Computed values

HSi [P-3m1], biaxial ε∥ = -2%, (0001) plane / r2SCAN meta-GGA / electron effective mass 0.29 m0
Fe2O14P4Sr [P-1], biaxial ε∥ = +1.5%, (001) plane / DFT (PBEsol) (remark: not the ground state) / theoretical band gap 0.52 eV
Co2FeMn [I-4m2], constrained to the MnFePt2 lattice / WC / density of states N(E) averaged over approximately EF ± 0.2 eV 1.555 states/eV per atom / average Fermi velocity 1.612 10⁵ m/s / spin polarization P close to the Fermi level -24.44 % / maximum site-projected spin moment 3.188 μ_B
moschelite (mercurous iodide) / DFT-LDA / atomic volume 32.3 Å³ per atom [experiment: volume 34.92 Å³/atom (150 K, diffraction)]
AuBr [I41/amd], at 6 GPa / AM05 / hole effective mass (harmonic mean over directions) 0.158 m0
Al2AsInSb2 [Cm] / GW (G₀W₀@PBE) / theoretical band gap 1.17 eV
wurtzite gallium arsenide / DFT (PBEsol) / E_form -0.30 eV/atom [experiment: GaAs (F-43m): formation enthalpy -71 kJ/mol (298 K)]
PtNi4Cu5 [P4/mmm] / DFT (PBEsol) (remark: doubtful) / density of states N(E) averaged over approximately EF ± 0.2 eV 1.105 states/eV per atom / spin polarization P close to the Fermi level -50.19 %
GeN4Si2 [Pm], +1.5% uniaxial strain parallel to [100] / GFN1-xTB (tight binding) / atomic volume 11.9 Å³ per atom
Br8PdPt [Imm2] / PET-MAD-S 1.6 (machine-learned potential) / compression modulus 27 GPa
GeHf2N4 [R3m] / DFT (PBEsol) / electron effective mass 0.17 m0
Al3InSb2As2 [Pmm2] / SevenNet-l3i5 (machine-learned potential) / lowest zone-center optical phonon frequency (negative if imaginary) 44.46 cm⁻¹
ordered Mg0.8Zn0.2O [C2/m] / DFT (PBE) (remark: without LO-TO splitting) / highest Γ-point phonon frequency 567 cm⁻¹
CoGeW [P-62m], (0001)-layered antiferromagnetic order / r2SCAN meta-GGA / magnetic moment 0.00 μ_B/atom
B1 zinc oxide, biaxial ε∥ = -1.6%, (001) plane / DFT (PBEsol) / atomic volume 9.6 Å³ per atom [experiment: unstrained ZnO (P63mc): volume 11.90 Å³/atom (298 K, diffraction)]
MoSiC2 [R3m], -2.4% biaxial strain in the (10-10) plane / DFT (PBE) / lattice constant c 16.37 Å / theoretical density 5.393 g/cm3 / mean distance to the closest neighbouring atom 1.912 Å / shortest C nearest-neighbour distance 1.865 Å / longest C–neighbour distance in the first coordination sphere 2.016 Å / out-of-plane strain normal to (10-10) 1.988 %